{"compound": "RuPtP", "space_group": "#216", "method": "AM05", "computed band gap [eV]": 0.0}
{"compound": "Sn2Ge3", "space_group": "Imm2", "method": "SevenNet-l3i5 (machine-learned potential)", "transverse speed of sound in a polycrystal [km/s]": 1.703, "elastic Debye temperature [K]": 188.0}
{"compound": "Mg5ZnTe3Se3", "space_group": "#146", "method": "PET-OMat-S+D3(BJ) (machine-learned potential)", "shear modulus (Hill average) [GPa]": 13.45, "Young's modulus (Hill average) [GPa]": 36.56, "elastic constant C11 [GPa]": 63.89, "elastic constant C12 [GPa]": 37.27, "elastic constant C13 [GPa]": 30.48, "elastic constant C33 [GPa]": 64.41}
{"compound": "Ti2Pd3", "space_group": "#12", "experiment": "Ti2Pd3 (Cmcm): volume = 15.33 Å³/atom (diffraction)", "method": "DFT (PBEsol)", "volume [Å³/atom]": 15}
{"compound": "Heusler TiCo2Sn", "space_group": "#225", "experiment": "volume = 13.96 Å³/atom (diffraction)", "method": "DFT (r2SCAN)", "volume [Å³/atom]": 14}
{"compound": "GaAl2As3", "space_group": "#119", "system": "at 1 GPa", "method": "DFT (r2SCAN)", "lowest optical phonon at the zone centre (negative if imaginary) [cm⁻¹]": 89.40, "mean lattice thermal conductivity at 300 K [W/(m K)]": 46.24, "lattice thermal conductivity across the c axis at 300 K [W/(m K)]": 50.39, "mean lattice thermal conductivity at 300 K with a single isotope of each element [W/(m K)]": 46.85}
{"compound": "Ba4BiTe2I", "space_group": "#139", "method": "TPSS", "hole mass (harmonic mean over directions) [m_e]": 0.349}
{"compound": "SiO2", "space_group": "Cc", "system": "+1.6% biaxial strain in the (010) plane", "experiment": "unstrained SiO2 (Cc): volume = 14.65 Å³/atom (diffraction)", "method": "DFT (r2SCAN)", "volume [Å³/atom]": 16}
{"compound": "ZrGe2O6", "space_group": "#162", "system": "+2.25% shear strain between [11-20] and [0001]", "method": "DFT (r2SCAN)", "remark": "without LO-TO splitting", "highest zone-center phonon frequency [cm-1]": 772}
{"compound": "PdCo2InSb", "space_group": "P3m1", "method": "hybrid DFT (HSE06)", "bulk modulus [GPa]": 136}
{"compound": "AuGaO2", "space_group": "P63/mmc", "method": "r²SCAN-L", "volume [Å³/atom]": 12}
{"compound": "aluminium sulphide (Al2S3)", "space_group": "#9", "method": "BEEF-vdW", "volume [Å³/atom]": 22}
{"compound": "Ga4PAs2Sb", "space_group": "#121", "method": "DFT (PBEsol)", "remark": "without LO-TO splitting", "highest zone-center phonon frequency [cm-1]": 348}
{"compound": "WMo2AlN4", "space_group": "#156", "method": "PET-OMAD-S (machine-learned potential)", "elastic constant C44 [GPa]": 42.81, "Poisson's ratio (Hill average)": 0.399, "longitudinal speed of sound in a polycrystal [km/s]": 6.157, "transverse speed of sound in a polycrystal [km/s]": 2.524, "elastic Debye temperature [K]": 378.9}
{"compound": "yttrium pyrogermanate (Y2Ge2O7)", "space_group": "#12", "method": "r²SCAN+D3(BJ)", "formation energy [eV/atom]": -2.9}
{"compound": "K2AgSbO4", "space_group": "#82", "system": "+2% biaxial strain in the (001) plane, other dimensions held", "method": "DFT-LDA", "energy relative to the unstrained cell [meV/atom]": 5.563, "mean in-plane stress, positive in tension [GPa]": 2.469}